DFT results

When HfZrO4 (P-4m2) (at 3 GPa) is calculated with WC, the volume per atom is 10.9 A^3/atom.
We ran LDA on wurtzite aluminum antimonide and found that its volume per atom is 28.4 A^3/atom. As measured, AlSb (F-43m) has a volume of 28.86 Å³/atom (diffraction).